Experimentally, WTe2 (1T' monolayer, Pmn21) has a band gap of 0.06 eV (monolayer, film, doped, ARPES). r²SCANh gives orthorhombic tungsten ditelluride a calculated band gap of 0.0 eV.

In experiments on Cs2Ge3MgSe8 (P212121), the band gap is 2.04 eV (orthorhombic). RPBE predicts that Cs₂Ge₃MgSe₈ (space group P2₁2₁2₁) (remark: it relaxed far from the starting structure) has a calculated band gap of 1.6 eV.

As measured, OsSb2 (Pnnm) has a band gap of 0.2 eV. QSGW with the vertex gives marcasite-type osmium diantimonide (at the r2SCAN geometry) a calculated band gap of 0.5 eV.

Experimentally, SbI3 (R-3) has a band gap of 2.1 eV (single crystal, 295 K, optical absorption). r²SCAN+rVV10, corrected for spin-orbit coupling gives rhombohedral antimony triiodide (space group R-3) a calculated band gap of 1.8 eV.

Measurements on Ba0.6Sr0.4TiO3 (alloy, Pm-3m) find an optical gap of 3.1 eV (ceramic, UV-vis absorption). r²SCANh gives ordered Ba₀.₆Sr₀.₄TiO₃ (space group C2/m) (at the r2SCAN geometry) a calculated band gap of 3.0 eV.

When Ba2InSbSe5 (Cmc21) is measured, the band gap is 1.92 eV (powder). r²SCAN+rVV10 predicts that Ba2InSbSe5 (space group Cmc21) has a calculated band gap of 1.1 eV.

Measurements on ClNbO8Pb2Se2 (monoclinic) find a band gap of 3.67 eV. G₀W₀@r²SCAN gives ClNbO₈Pb₂Se₂ (space group P2₁) (at the r2SCAN geometry) a calculated band gap of 4.4 eV.

Experiment gives CsErSe3Zn (Cmcm) an optical gap of 2.56 eV (for the face normal to the 10.9 Å axis, at an unstated temperature, by optical absorption, on a single crystal). r²SCANh gives CsErSe₃Zn (space group Cmcm) (remark: 4f levels left out) a calculated band gap of 3.2 eV.

In experiments on NaInO2 (R-3m), the optical gap is 3.85 eV (from a Tauc plot, at an unstated temperature, by diffuse reflectance, on a powder). PBEsol with ACBN0's U's predicts that NaInO₂ (sodium indate) (space group R-3m) (at the r2SCAN geometry) has a calculated band gap of 4.8 eV.

evGW0 predicts that Cd2SnO4 (space group Pbam) (on the r2SCAN structure) has a calculated band gap of 2.3 eV.

When CsF (Fm-3m) is measured, the band gap is 10.0 eV. DD-RSH-CAM with spin-orbit coupling predicts that rocksalt cesium fluoride (space group Fm-3m) (at the r2SCAN geometry) has a calculated band gap of 10.7 eV.

Experimentally, B2O10Pb4S (P21/c) has a band gap of 4.03 eV (monoclinic). CAM-B3LYP gives B₂O₁₀Pb₄S (space group P2₁/c) (at the r2SCAN geometry) a calculated band gap of 7.1 eV.